Compound	Space group	Case	Theory	Remark	Result	experiment
NbO5Ta	Pmm2	-	DFT-LDA	doubtful: it includes the strain energy of another functional's geometry	formation energy -3.1 eV per atom	-
Al6GaN7	R3m	+1% biaxial strain in the (0001) plane	GGA-PBEsol	-	lattice constant a 3.139 Å; lattice constant c 53.08 Å; density 3.626 g/cm³; mean distance to the nearest neighbour 1.901 Å; shortest distance from N to its first shell of neighbours 1.889 Å; longest distance from N to its first shell of neighbours 1.957 Å	-
MnNbO4	Cmmm	-	GGA-PBEsol	not the ground state	volume 11 Å³ per atom	-
Ge5Si	P3m1	at 1 GPa	GGA-PBEsol	-	lowest optical phonon at the zone centre (negative if imaginary) 54.07 cm⁻¹	-
HfPt2Se6	P-3m1	-0.5% uniaxial strain along [1-100]	PBE+D3(BJ)	-	density of states within about 0.2 eV of the Fermi level 0.129 states/eV per atom; energy relative to the unstrained cell 0.199 meV/atom; uniaxial stress, positive in tension -0.596 GPa	-
Ba2ZrTiO6	Fm-3m	-	GGA-PBE	doubtful	lowest optical phonon at the zone centre (negative if imaginary) 84.64 cm⁻¹	-
BaBiHfP	R3m	-	SCAN	-	density of states within about 0.2 eV of the Fermi level 0.376 states/eV per atom; mean Fermi velocity 5.326 10⁵ m/s	-
MoSSe	P-6m2	+6.75% shear strain between [1-100] and [0001]	WC	-	calculated smallest direct gap 0.808 eV	-
MoS6Se2W3	Imm2	+2% biaxial strain in the (010) plane	PBE+D3(BJ)	-	calculated smallest direct gap 0.984 eV	-
PtNiGeSi	Pmn21	-1.2% biaxial strain in the (001) plane	GGA-PBEsol	-	volume 14 Å³ per atom	-
HfNbSi2	Pmmm	-	MACE-MPA-0 (machine-learned potential)	-	formation energy -0.4 eV per atom	-
rutile SnO2	P42/mnm	+1% biaxial strain in the (110) plane	AM05	-	energy relative to the unstrained cell 3.587 meV/atom; mean in-plane stress, positive in tension 4.944 GPa	-
Sc3In2N5	I4/mmm	+1.5% uniaxial strain along [001]	r2SCAN meta-GGA	-	calculated band gap 0.9 eV	-
C2SiW	P6_3mc	-	r2SCAN meta-GGA	without LO-TO splitting	highest zone-center phonon frequency 783 cm⁻¹	-
face-centered cubic cobalt	-	-	optB86b-vdW	-	density of states within about 0.2 eV of the Fermi level 1.170 states/eV per atom; mean Fermi velocity 3.680 10⁵ m/s; spin polarisation near the Fermi level -74.80 %; shear modulus (Hill average) 107.8 GPa; Young's modulus (Hill average) 279.4 GPa; elastic constant C11 312.1 GPa	Young's modulus = 199.7 GPa (β (fcc), 298 K), C11 = 225 GPa (298 K); Co (P63/mmc): shear modulus = 76.5 GPa
AlCNbTi	P-6m2	+1% biaxial strain in the (0001) plane	GGA-PBEsol	-	lattice constant a 3.080 Å; lattice constant c 13.70 Å; density 5.302 g/cm³; mean distance to the nearest neighbour 2.310 Å; shortest distance from Nb to its first shell of neighbours 2.182 Å; longest distance from Nb to its first shell of neighbours 2.182 Å	-